Q: What does LDA give for cubic Laves phase Co$_{2}$Y in Fd-3m (remark: doubtful)?
A: The volume per atom is 13.8 A^3/atom.
When it is measured, the volume is 15.65 Å³/atom (diffraction).